Calculated properties

Q: What does DFT (r2SCAN) give for Rb3CoNiO4 in Cmcm?
A: The largest local magnetic moment (spin contribution) is 1.620 Bohr magnetons.

Q: What does DFT (PBE) give for 4H-SiC in P63mc (+3% biaxial strain in the (0001) plane)?
A: The lowest zone-center optical phonon frequency (negative if imaginary) is 190.2 cm-1 and the mean electronic dielectric constant ε∞ is 7.293.
Measurements on unstrained SiC (4H, P63mc) find an electronic permittivity of 6.78 (along c).

Task: estimate the DFT (PBEsol) result for zinc blende ZnSe in F-43m, no. 216.
Answer: V/N 22.4 Å^3/atom
When it is measured, the volume is 22.76 Å³/atom (diffraction).

Task: estimate the PET-OMat-S (machine-learned potential) result for ordered Rb₀.₅K₀.₅DyS₂ in C2/m, no. 12.
Answer: formation energy from the elements -1.88 eV per atom

Q: What does rev-vdW-DF2 give for HfIn in Pnma, no. 62?
A: The density of electronic states g(E) within roughly 0.2 eV on either side of the Fermi level is 0.591 states/eV per atom.

Q: What does DFT (PBE) give for Pb₂GaVO₆ in P4/mmm, no. 123 (under 12 GPa pressure)?
A: The V/N is 11.3 Å^3/atom.

Q: What does MACE-MPA-0 (machine-learned potential) give for HfZrVN3 in I4mm (remark: without LO-TO splitting)?
A: The maximum zone-center phonon frequency (no LO-TO splitting) is 586 cm-1.

Q: What does rev-vdW-DF2 give for SnMoS₂Se₂ in P3m1, no. 156 (remark: doubtful)?
A: The density of electronic states g(E) within roughly 0.2 eV on either side of the Fermi level is 0.223 states/eV per atom.

Q: What does DFT (PBE) give for PbSi3C2Ge2 in P3m1 (remark: doubtful: it includes the strain energy of another functional's geometry)?
A: The formation energy from the elements is 0.62 eV per atom.

Task: estimate the DFT (PBEsol) result for Mn₅Se₈ in C2/m, no. 12.
Answer: V/N 17.7 Å^3/atom

Q: What does DFT (PBEsol) give for cubic zirconium mononitride?
A: The elastic stiffness constant C44 is 127.2 GPa, the ν (Hill average) is 0.248, the speed of sound (longitudinal, polycrystalline) is 8.127 km s⁻¹, the polycrystalline shear wave velocity is 4.706 km s⁻¹ and the Debye temperature from elastic constants is 683.4 K.
In experiments on it, the C44 is 138 GPa (rock salt), the Poisson's ratio is 0.25 and the Debye temperature is 515 K (calorimetric, heat capacity).

Q: What does DFT (PBE) give for Ni₂PBr in P3m1, no. 156?
A: The density of electronic states g(E) within roughly 0.2 eV on either side of the Fermi level is 1.043 states/eV per atom, the average vF is 2.121 10⁵ m/s, the spin polarisation in the vicinity of the Fermi level is -51.23 % and the largest local magnetic moment (spin contribution) is 0.761 Bohr magnetons.

Q: What does vdW-DF-cx give for arsenolamprite (arsenic)?
A: The density of electronic states g(E) within roughly 0.2 eV on either side of the Fermi level is 0.048 states/eV per atom.

Task: estimate the DFT (PBE) result for monoclinic tungstic oxide in P2₁/c, no. 14 (uniaxial [100] strain of -1%) (remark: doubtful: the cells may differ in a second way, such as a distortion that only some of them made, so their differences needn't come from the stated change).
Answer: electron effective mass 0.42 mₑ
When unstrained WO3 (P21/c) is measured, the electron mass is 0.9 m_e (298 K, approximate value).

Task: estimate the GFN1-xTB (tight binding) result for B8N7P in Cm.
Answer: V/N 6.6 Å^3/atom

Task: estimate the DFT (PBE) result for rock salt titanium mononitride in Fm-3m, no. 225.
Answer: density of electronic states g(E) within roughly 0.2 eV on either side of the Fermi level 0.425 states/eV per atom and average vF 7.022 10⁵ m/s

Q: What does DFT (PBE) give for Pt3PdSi4 in Pm (-2.4% biaxial strain in the (001) plane)?
A: The maximum first-shell bond length around palladium is 2.934 angstrom and the out-of-plane strain normal to (001) is 2.432 %.

Q: What does DFT (PBE) give for CaCoCl₅ in C2/c, no. 15 (remark: doubtful: it includes the strain energy of another functional's geometry)?
A: The formation energy from the elements is -1.24 eV per atom.

Task: estimate the DFT (PBEsol) result for cubic perovskite calcium tin oxide.
Answer: calculated smallest valence-to-conduction band gap at the same k-point 2.714 eV

Task: estimate the DFT (PBEsol) result for KNaCr2Se4 in C2/m (spins alternating (100) planes).
Answer: largest local magnetic moment (spin contribution) 2.798 Bohr magnetons and energy difference ΔE relative to the ferromagnetically initialised solution 0.01 meV per Cr atom

Task: estimate the DFT (PBEsol) result for Mn₂RhGa in P4/mmm, no. 123.
Answer: formation energy from the elements -0.07 eV per atom

Q: What does DFT (LDA) give for CoNiSnSi in P4mm (remark: doubtful)?
A: The density of electronic states g(E) within roughly 0.2 eV on either side of the Fermi level is 0.533 states/eV per atom.

Task: estimate the SevenNet-l3i5 (machine-learned potential) result for In₃Li₅O₄ in P2, no. 3.
Answer: V/N 16.7 Å^3/atom

Q: What does HSEsol give for hexagonal delafossite copper scandium oxide?
A: The calculated smallest valence-to-conduction band gap at the same k-point is 3.804 eV.
As measured, CuScO2 (3-layer polytype, R-3m) has an optical gap of 3.88 eV (powder, UV-vis absorption spectra).

Q: What does HSE06@PBE give for ordered LiTa₀.₅Nb₀.₅O₃ in R3, no. 146 (biaxial ε∥ = -0.75%, (11-20) plane)?
A: The calculated electronic band gap is 5.47 eV.

Task: estimate the hybrid DFT (HSE06) result for a 2D sheet of SnZrSSe₃.
Answer: calculated electronic band gap 0.56 eV

Task: estimate the DFT (PBE) result for R8 Si in R-3.
Answer: V/N 18.2 Å^3/atom
Measurements on Si (Fd-3m) find a volume of 20.02 Å³/atom (300 K, diffraction).

Q: What does DFT (PBEsol) give for GeSi₂ in Cm, no. 8 (+2% strain along [100], no Poisson relaxation)?
A: The nearest-neighbor distance averaged over all atoms is 2.381 angstrom, the minimum first-shell coordination distance d_min of Ge is 2.404 angstrom and the maximum first-shell bond length around germanium is 2.490 angstrom.

Q: What does PET-OMAD-S (machine-learned potential) give for InBN₂ in P3m1, no. 156?
A: The V/N is 10.5 Å^3/atom.

Q: What does GFN1-xTB (tight binding) give for Ga₂AlAs₃ in P3m1, no. 156?
A: The V/N is 23.2 Å^3/atom.

Q: What does RPBE+D3 give for ordered ZnS₀.₅Te₀.₅ in P3m1, no. 156 (+3.38% [1-100]/[11-20] shear strain)?
A: The mh* (harmonic average over directions) is 0.251 mₑ.

Q: What does EAM (force field) give for hcp Pd in P63/mmc (+2% biaxial strain in the (10-10) plane)?
A: The lowest zone-center optical phonon frequency (negative if imaginary) is 68.76 cm-1.